DFT results

In experiments on unstrained TiN (Fm-3m), the volume is 9.49 Å³/atom (diffraction). r2SCAN gives rock-salt TiN (Fm-3m) (+1.2% uniaxial strain along [001]) an average volume per atom of 9.6 Å³/atom. r2SCAN gives cubic beryllium zinc selenide (Be3ZnSe4) (No. 215) an average volume per atom of 18.6 Å³/atom. Experimentally, AlH3 (Pnnm) at ambient pressure has a volume of 9.52 Å³/atom (293 K, diffraction). PBE gives α-alane (AlH3) (under an applied pressure of 20 GPa) an average volume per atom of 6.2 Å³/atom. Experimentally, CdTe (F-43m) has a band gap of 1.5 eV (zinc blende). PBE predicts that zinc-blende cadmium telluride (No. 216) has a computed minimum direct band gap of 0.615 eV. LDA gives rhombohedral CNNbV (No. 160) (at the lattice parameters of TiNbCN) a DOS near EF (about ±0.2 eV) of 0.440 states/eV per atom and a mean Fermi velocity ⟨vF⟩ of 4.479 10⁵ m/s. r2SCAN predicts that AlBPSb (P3m1) has a ΔHf of -0.16 eV per atom. HSE06@PBE gives rhombohedral zinc carbonate (ZnCO3) (No. 167) (at the lattice parameters of CdCO3) a computed Eg of 4.33 eV. GFN1-xTB (tight binding) gives monoclinic B4N3P (No. 8) an effective mass of electrons of 1.95 m_0. When CoAl (Pm-3m) at ambient pressure is measured, the Debye temperature is 630 K (calorimetric, adiabatic low-temperature calorimetry). PET-OMAD-S (machine-learned potential) gives B2 cobalt aluminide (under an applied pressure of 3 GPa) a longitudinal sound speed in the polycrystalline material of 7.404 km/s, a transverse acoustic velocity vT in polycrystalline form of 4.320 km/s and a ΘD (elastic) of 640.3 K. As measured, RuAl (Pm-3m) has a shear modulus of 106 GPa (polycrystal, experimental column of Table 8) and a Young's modulus of 267 GPa. PBEsol gives B2 RuAl (Pm-3m) a DOS near EF (about ±0.4 eV) of 0.773 states/eV per atom, a Voigt–Reuss–Hill shear modulus of 114.8 GPa, a Hill Young's modulus EH of 293.6 GPa, a C11 of 339.7 GPa, a C12 of 161.8 GPa and a C44 of 136.2 GPa. PBEsol gives cubic ordered Mg0.25Cd0.75Ag (No. 229) a computed Eg of 0.00 eV. PBEsol gives tetragonal iron zirconium silicide (Fe2ZrSi2) (No. 139) (remark: without LO-TO splitting) a top zone-centre optical mode of 468 cm⁻¹. PBEsol gives cubic niobium iron arsenide (NbFeAs) (No. 216) a ΔHf of -0.60 eV per atom. In experiments on Mo3Si (Pm-3n), the volume is 14.61 Å³/atom (diffraction). r2SCAN gives A15 Mo3Si (Pm-3n) an average volume per atom of 14.6 Å³/atom. LDA gives monoclinic sodium lithium rhodium oxide (Na2LiRh3O6) (No. 12) a computed Eg of 1.17 eV. rev-vdW-DF2 predicts that rhombohedral C2SiTi (No. 160) has a ΔHf of -0.15 eV per atom. In experiments on unstrained ZnS (2H, P63mc), the band gap is 3.91 eV (2 K, gap at Gamma). HSE06@PBE gives wurtzite zinc sulphide (-1% axial strain in the [0001] direction) a computed minimum direct band gap of 3.531 eV. As measured, Cs2TeI6 (Fm-3m) at ambient pressure has an optical gap of 1.59 eV (approximate, UV-visible diffuse reflectance). HSEsol gives cubic cesium hexaiodotellurate (Cs2TeI6) (No. 225) (under an applied pressure of 0.5 GPa) a computed Eg of 1.85 eV. PBEsol gives hexagonal hafnium titanium niobium nitride (HfTi2NbN4) (No. 187) a C33 of 610.8 GPa, a C44 of 114.6 GPa, a Voigt-Reuss-Hill Poisson ratio ν_VRH of 0.269, a longitudinal sound speed in the polycrystalline material of 7.688 km/s, a transverse acoustic velocity vT in polycrystalline form of 4.322 km/s and a ΘD (elastic) of 661.4 K. In experiments on Re (P63/mmc), the volume is 14.71 Å³/atom (diffraction). LDA predicts that fcc rhenium has an average volume per atom of 14.5 Å³/atom. Measurements on AgLi (Pm-3m) find a volume of 15.90 Å³/atom (diffraction). PET-MAD-S 1.6 (machine-learned potential) gives CsCl-type AgLi an average volume per atom of 15.6 Å³/atom. PBEsol gives rhombohedral AlAsNSb (No. 160) a DOS near EF (about ±0.2 eV) of 0.071 states/eV per atom. PBE predicts that trigonal strontium magnesium arsenide (SrMg2As2) (No. 164) has an average volume per atom of 25.8 Å³/atom. EAM (force field) predicts that tetragonal Ti-Ta-W compound TiTaW2 (No. 123) has a bulk modulus B0 of 219 GPa.